With MS2, we obtain for the (0001) facet of C40 tantalum disilicide (10.9 Å thick film) a density of states within about 0.2 eV of the Fermi level of 0.686 states/eV per atom.
Calculations on a neutral S vacancy (V_S) (site 1 of 3) in a sheet of ordered GaSe0.625S0.375 (supercell size: 32 atoms, reference: pure elements) with PBEsol yield a defect formation energy of 2.87 eV.
With PBE, we obtain for a (001) surface slab of manganese ditelluride (MnTe2) (t ≈ 8 Å, outermost Mn atoms replaced with Cr) a net moment of 0.80 μB/atom.
With PBE, we obtain for a neutral Al vacancy (V_Al) (site 1 of 3) in ordered In0.5Al1.5O3 [#146] (calculated in a cell of 40 atoms) a mean outward shift of the defect site's first shell of neighbours of 0.194 Å and a largest shift of a host atom of 0.221 Å.
With r2SCAN, we obtain for the (11-20) facet of HfZrVN3 [#156] (7.9 Å thick film) (remark: doubtful: it includes the strain energy of another functional's geometry) a surface energy of 2.59 J/m2.
Experiment gives AlTaO4 (C2/m) a volume of 11.73 Å³/atom (diffraction). With PBE, we obtain for aluminium tantalate (AlTaO4) [#109] a volume of 10.6 Å³/atom.
With AM05, we obtain for a neutral interstitial Li atom (Li_i) in rock-salt lead(II) selenide [#225] (supercell size: 32 atoms, reference: pure elements) (remark: doubtful: it includes the strain energy of another functional's geometry) a defect formation energy of -0.20 eV.
Measurements on CdSe (phase not stated) find a band gap of 1.73 eV (bulk macrocrystals). Calculations on CdSe [P4/nmm] with HSE06 yield a theoretical band gap of 1.57 eV.
With LDA, we obtain for SnGeS2Se2 [#12] a volume of 22.0 Å³/atom.
When KBiS2 (R-3m) is measured, the volume is 27.18 Å³/atom (293 K, diffraction). Calculations on α-NaFeO2-type potassium bismuth disulfide with PBEsol+D3(BJ) yield a volume of 25.9 Å³/atom.
Calculations on a sheet of HfNbSeSTe2 with PBEsol yield a density of states within about 0.4 eV of the Fermi level of 0.505 states/eV per atom.
Calculations on a neutral Hf vacancy (V_Hf) (site 2 of 3) in Hf5ZrN6 [#164] (calculated in a cell of 36 atoms) with r2SCAN yield a density of states within about 0.4 eV of the Fermi level of 0.260 states/eV per atom.
With PET-MAD-S 1.6 (machine-learned potential), we obtain for ordered PdSi0.5Ge0.5 [#26] a bulk modulus of 133 GPa.
With PBE+D3(BJ), we obtain for a 2D sheet of TiSnSe4 [#10] (2L) a cleavage energy of 0.44 J/m2.
With r2SCAN, we obtain for the (001) facet of lautite (CuAsS) [#62] (8.2 Å thick film) a density of states within about 0.2 eV of the Fermi level of 0.542 states/eV per atom.
Calculations on an O-on-N substitution (O_N) (site 3 of 4) in Si2GeN4 [#11] (1 out of 16) with PBE yield a theoretical widest gap near the Fermi level of 1.973 eV and a theoretical gap between filled and empty levels of 0.000 eV.
With rev-vdW-DF2, we obtain for a 2D sheet of ordered W0.5Mo0.5Te2 [#12] (2L) (remark: doubtful) a mean electron mass of 0.60 m_e.
Calculations on a 2D sheet of ZrTi2SnS8 [#6] (2L) with LDA (remark: doubtful: the gap is so narrow that the bands may be crossed or inverted) yield a theoretical band gap of 0.13 eV.
Calculations on Ga4TaNb3O16 [#121] with PBEsol yield a bulk modulus of 181 GPa.
With WC, we obtain for a neutral Te-on-Se antisite (Te_Se) in HgZnSeTe [#160] (supercell size: 28 atoms, reference: pure elements) (remark: doubtful: it includes the strain energy of another functional's geometry) a defect formation energy of 0.50 eV.
Calculations on a sheet of GeSn2S3Se3 [Cm] (1 layer) with r²SCAN+rVV10 yield a hole mass (harmonic mean over directions) of 0.528 m_e.
With PBE, we obtain for a neutral O vacancy (site 1 of 2) in HfZrSi2O8 [I-4m2] (36-atom cell, from the pure elements) (remark: doubtful) a defect formation energy of 5.64 eV.
With PBEsol, we obtain for a Sb-on-Se substitution (Sb_Se) in a sheet of HfSeTe (with 8.33% antimony) a height between the outermost atoms of 3.716 Å, a mean distance from the doped site to its 3 nearest neighbours of 2.816 Å and a change in area per atom of 0.126 %.
With SevenNet-0 (machine-learned potential), we obtain for ScGaO3 [C2/m] an energy of formation of -2.75 eV/atom.
Calculations on the (010) facet of Ta3CN2 [#38] (4.6 Å thick film) with PBE yield a density of states within about 0.2 eV of the Fermi level of 1.062 states/eV per atom.
With PBE, we obtain for a neutral Hf vacancy (V_Hf) in ordered Hf0.5Zr0.5O2 [#11] (calculated in a cell of 24 atoms) (remark: doubtful: the run may have ended in a false, metastable or unconverged electronic or spin state) a theoretical widest gap near the Fermi level of 3.627 eV and a theoretical gap between filled and empty levels of 0.000 eV.
With PBE, we obtain for a neutral O vacancy (V_O) (next to 1 Sb) in Na2LiSbO4 [#187] (32-atom supercell, -1% in-plane biaxial strain, (0001)-oriented in the ordered crystal's frame, pure-element reservoirs) (remark: doubtful: it includes the strain energy of another functional's geometry) a defect formation energy of 1.15 eV.
With PBEsol, we obtain for a neutral Te vacancy (V_Te) (6-fold site) in a sheet of SnSb2Te4 (calculated in a cell of 28 atoms) a height between the outermost atoms of 10.91 Å, a mean outward shift of the defect site's first shell of neighbours of -0.145 Å and a largest shift of a host atom of 0.310 Å.
With WC, we obtain for the (11-20) facet of In2CO [#160] (3.7 Å thick film) an ionization energy of 4.98 eV.
With r2SCAN, we obtain for Nb2W2Mo [#8] a density of states within about 0.4 eV of the Fermi level of 0.533 states/eV per atom.
Calculations on the (010) facet of monoclinic caustic soda (8.4 Å thick film) with HSE06@PBE yield a theoretical band gap of 4.29 eV.
Calculations on a Bi-on-Mo substitution (Bi_Mo) in MoVS4 [#187] (1 out of 4) with vdW-DF yield a density of states within about 0.4 eV of the Fermi level of 0.471 states/eV per atom, a spin polarisation near the Fermi level of -18.19 %, a net spin moment of the cell of 2.716 μB and a largest spin moment on one atom of 0.701 μB.